First-principles data

At the DFT-r2SCAN level, TiTa2W5Hg in Cmcm, No. 63 shows a volume of 17.1 Å³ per atom.
At the r2SCAN+rVV10 level, Cs3ScBr6 in R-3c, No. 167 shows a shear modulus of 5 GPa and a Young's modulus of 13 GPa.
According to DFT-r2SCAN, LaPdNH2 in P4/mmm, No. 123 has a net magnetic moment of 0.00 μB per atom.
Experimentally, ScGa2 (Imma) has a volume of 18.06 Å³/atom (diffraction). According to DFT-r2SCAN, ScGa2 in Imma, No. 74 has a volume of 17.7 Å³ per atom.
At the r2SCAN+rVV10 level, Ag3SbSe2S2 in C2, No. 5 shows a theoretical band gap of 0.54 eV.
According to RPBE, a LuIr4B4(100) slab in P4_2/n, No. 86 has an adsorption energy of C by RPBE of 2.51 eV.
According to DFT-r2SCAN, RbBa3BiZn2Ge3O14 in P2_1, No. 4 has a shear modulus of 29 GPa and a Young's modulus of 76 GPa.
At the r2SCANh level, lanthanum tantalate (LaTaO4) in Pbca, No. 61 shows a theoretical band gap of 4.13 eV.